Computed values

Calculations on Ge3Bi2Te6 (R3m) (at 2 GPa) with r2SCAN+rVV10 yield a mean atomic volume of 29 A^3/atom. As measured, Ge3Bi2Te6 (R3m) at ambient pressure has a volume of 28.37 Å³/atom (diffraction).
With HSE06, we obtain for CuAg2NbS3Te (Cm) (Cm ordering, 50% unlike pairs) an energy per atom referenced to the Cm-ordered phase with 67% unlike pairs of 11.47 meV/atom.
With GGA-PBEsol, we obtain for In3Ga4SbAs6 (Cm) ((001) biaxial strain, ε = -1%) a mean atomic volume of 25 A^3/atom.
With GGA-PBEsol, we obtain for HoSe (I4/mmm) (remark: doubtful) a mean atomic volume of 24 A^3/atom. Measurements on HoSe (Fm-3m) find a volume of 22.91 Å³/atom (diffraction).